{"compound": "hafnium niobium oxide Hf₃NbO₈", "space_group": "P4̄m2, tetragonal", "system": "-0.8% (110) biaxial strain", "method": "DFT-PBE", "remark": "doubtful: the average over energy may be far from the value at the Fermi level itself, and can even change the other way", "density of states within about 0.4 eV of the Fermi level [states/eV per atom]": 0.262}
{"compound": "ilmenite TiFeO₃", "method": "LAK", "remark": "doubtful: it includes the strain energy of another functional's geometry", "formation energy [eV per atom]": -2.6, "experimental value": "formation enthalpy = -1239 kJ/mol (ilmenite, 298 K)"}
{"compound": "Sn₂CO₆", "space_group": "C222, orthorhombic", "system": "P = 3 GPa", "method": "DFT-PBE", "remark": "doubtful", "hole mass (harmonic mean over directions) [m_e]": 5.834}
{"compound": "La₂GeSiO₇", "space_group": "Cm, monoclinic", "method": "WC", "formation energy [eV per atom]": -2.8}
{"compound": "TaMoSTe₃", "space_group": "P3m1, trigonal", "system": "-3.6% [11̄00] uniaxial strain, lateral dimensions fixed", "method": "rev-vdW-DF2", "theoretical band gap [eV]": 0.0}
{"compound": "hafnium tungsten nitride HfWN₂", "space_group": "P6̄, hexagonal", "method": "DFT (r2SCAN)", "density of states within about 0.4 eV of the Fermi level [states/eV per atom]": 0.145}
{"compound": "calcium lead fluoride Ca₃PbF₈", "space_group": "P4/mmm, tetragonal", "method": "PET-MAD-S 1.6 (machine-learned potential)", "bulk modulus [GPa]": 81}
{"compound": "hafnium niobium aluminum carbide Hf₃Nb₃Al₂C₄", "space_group": "P3̄m1, trigonal", "system": "ε_[0001] = +0.75%, uniaxial", "method": "revPBE", "density of states within about 0.4 eV of the Fermi level [states/eV per atom]": 0.314}
{"compound": "Hg₂Zn₄Se₅Te", "space_group": "P3m1, trigonal", "method": "Stillinger-Weber (force field)", "volume [Å³ per atom]": 25}
{"compound": "indium nitride", "space_group": "F4̄3m, cubic", "method": "GFN1-xTB (tight binding)", "bulk modulus [GPa]": 77, "experimental value": "InN (P63mc): bulk modulus = 126 GPa (powder)"}
{"compound": "Ca3Cu2O4Cl2", "space_group": "I4/mmm", "system": "+1.2% uniaxial strain along [001]", "method": "PET-OMat-S (machine-learned potential)", "energy relative to the unstrained cell [meV/atom]": 0.131, "uniaxial stress, positive in tension [GPa]": 0.311}
{"compound": "Ta3VO10", "space_group": "Pm", "method": "DFT (r2SCAN)", "theoretical smallest direct gap [eV]": 1.890}
{"compound": "Y4Ga3BN8", "space_group": "Pm", "method": "DFT-PBEsol", "remark": "doubtful: it includes the strain energy of another functional's geometry", "formation energy [eV per atom]": -1.1}
{"compound": "HfV", "space_group": "P-6m2", "method": "PET-OMat-S (machine-learned potential)", "volume [Å³ per atom]": 18}
{"compound": "Nb5MoC3N3", "space_group": "P3m1", "system": "+1.5% biaxial strain in the (0001) plane, other dimensions held", "method": "DFT-PBE", "theoretical band gap [eV]": 0.0}
{"compound": "TiFeCoPt", "space_group": "P4mm", "system": "+3% uniaxial strain along [110], other dimensions held", "method": "PET-OMat-S (machine-learned potential)", "energy relative to the unstrained cell [meV/atom]": 9.883, "uniaxial stress, positive in tension [GPa]": 7.565}